Computed values

According to GGA-PBEsol, Sr4ZrTiMn2O12 (I4/mmm, no. 139) (remark: not the ground state; doubtful: it includes the strain energy of another functional's geometry) has a formation energy of -3.03 eV atom⁻¹.
At the GGA-PBE level, the (11-20) face of ordered HgS0.5Te0.5 (R3m, no. 160) (8.8 Å thin film) (remark: doubtful: it includes the strain energy of another functional's geometry) shows a γ_surf of 0.03 J m-2.
According to optB88-vdW, the v_{Al}^× defect in LiPtAl2 (Fm-3m, no. 225) (32-site supercell) has a DOS within ~0.4 eV of E_F of 0.278 states/eV per atom.
At the r²SCAN level, P substituting for N (next to 4 Ga) in InGa4N5 (I-4) (1 in 15) shows a cell length a of 7.365 angstrom, a unit-cell parameter c of 4.677 angstrom, a mean dopant–neighbour distance over the 4 closest atoms of 2.242 angstrom and a volume change per atom of 4.147 %.
At the GGA-PBE level, YCo2Au2As2 (Pm, no. 6) (remark: doubtful: it includes the strain energy of another functional's geometry) shows a formation energy of -0.30 eV atom⁻¹.
According to GGA-PBE, the (100) face of PtNiGeSi (Pmn2_1, no. 31) (5.2 Å thin film) (remark: doubtful: it includes the strain energy of another functional's geometry) has a γ_surf of 1.41 J m-2.
According to PBE+D3(BJ), a 2D sheet of PtAsBr (P3m1, no. 156) (2L) (remark: doubtful) has an ionisation energy of 5.49 eV.
According to GGA-PBEsol, the (11-20) surface of Al3InAsSb3 (R3m) (17.3 Å film) has a theoretical minimum vertical band gap of 0.454 eV.
According to GGA-PBE, the (010) surface of SiO2 (Pna21) (7.1 Å film) has a γ_surf of 1.85 J m-2. In experiments on SiO2 (amorphous), the mean surface energy is 0.26 J/m² (siloxane (Si-O-Si) surface).
At the MACE-MPA-0 (machine-learned potential) level, zincblende InSb shows a volume of 36.1 Å3/atom. Experimentally, InSb (F-43m) has a volume of 33.98 Å³/atom (diffraction).
At the GGA-PBE level, the As_{Sb}^× defect in InGaAsSb (R3m, no. 160) (28-atom cell, μ_i = μ_i(pure element)) shows a formation energy E_f of -0.46 eV.
According to SevenNet-l3i5 (machine-learned potential), the v_{N}^× defect (next to 2 In and 4 Sc) in ordered Sc0.8In0.2N (C2/m, no. 12) (30-atom cell, μ_i = μ_i(pure element)) has a formation energy E_f of 2.28 eV.
According to GGA-PBEsol, the (100) face of Co2HfSi2 (I4/mmm, no. 139) (3.7 Å thin film) has an average nearest-neighbour interatomic distance of 2.311 angstrom, a slab thickness between the outermost nuclei of 2.511 angstrom and a smallest interatomic separation of 2.215 angstrom.
According to r²SCAN, Ag3In2BiO6 (C2/m, no. 12) has a theoretical E_g of 2.20 eV.
At the GGA-PBE level, the (110) face of MoNi (P4/nmm, no. 129) (11.1 Å thin film) shows a γ_surf of 2.20 J m-2.
According to GGA-PBEsol, FeB-type TiSi (Pnma) has a formation energy of -0.85 eV atom⁻¹. Experiment gives it a formation enthalpy of -159 kJ/mol.
At the WC level, the (001) face of cubic ScN (6.8 Å thin film) shows an ionisation energy of 3.50 eV.
According to r²SCAN, CrNbO4 (I-4m2) has a largest single-site spin moment (m_max) of 2.709 Bohr magnetons.
At the AM05 level, Sb substituting for Si in Al2GeSiO7 (Cm) (1 in 4) (remark: doubtful: it includes the strain energy of another functional's geometry) shows a substitution energy of 6.91 eV.
At the RPBE level, the (11-20) face of ordered InP0.5Sb0.5 (R3m, no. 160) (4.4 Å thin film) (remark: doubtful: it includes the strain energy of another functional's geometry) shows a γ_surf of 0.22 J m-2.
At the PBE+D3(BJ) level, a 2D sheet of CdCl2 (R-3m, no. 166) (3L) shows an ionisation energy of 7.97 eV.
At the GGA-PBE level, the (100) face of SrCaTi2O6 (I-42m, no. 121) (5.5 Å thin film) shows an ionisation energy of 5.58 eV.
At the GGA-PBE level, a 2D sheet of alpha-GeSe (2L) shows a theoretical E_g of 0.96 eV. Measurements on GeSe (Pnma) find a band gap of 1.26 eV (nanostructure, 4 layers, diffuse reflectance).
According to LDA, the Ga_{Ge} defect in KAlGeO4 (P31c, no. 159) (substitution level 1/6) (remark: doubtful: it includes the strain energy of another functional's geometry) has a substitution energy of 2.55 eV.
According to r²SCAN, the v_{N}^× defect (site 1 of 3) in Hf4TiC2N3 (Cm, no. 8) (30-site supercell) has a DOS within ~0.4 eV of E_F of 0.248 states/eV per atom.
According to HSE06@PBE, the (11-20) face of wurtzite InP (6.3 Å thin film) has a theoretical E_g of 1.90 eV. In the lab, InP (P63mc) shows a band gap of 1.42 eV (nanostructure, 300 K, photoluminescence).
At the r2SCAN+rVV10 level, AgPAsI (Pmm2, no. 25) shows a DOS within ~0.4 eV of E_F of 0.332 states/eV per atom.
At the GGA-PBEsol level, PtNi2Si6 (P-3m1, no. 164) shows a DOS within ~0.2 eV of E_F of 0.307 states/eV per atom.
At the PBE0@PBE level, the C_{N} defect (site 1 of 2) in β-Si3N4 (substitution level 1/24) (remark: doubtful) shows a theoretical largest spacing between adjacent energy levels near the Fermi level of 2.989 eV. When undoped Si3N4 (amorphous) is measured, the band gap is 5.0 eV (stoichiometric).
According to LDA, the (100) face of C54 TiSi2 (Fddd, no. 70) (4.8 Å thin film) has a DOS within ~0.2 eV of E_F of 0.621 states/eV per atom.
According to r²SCAN, the (100) face of PtNiSi2 (Pmn2_1, no. 31) (5.2 Å thin film) has a work function of 4.77 eV.
At the GGA-PBE level, Fe2Ni (I4/mmm, no. 139) shows a cell length a of 2.489 angstrom and a unit-cell parameter c of 11.09 angstrom.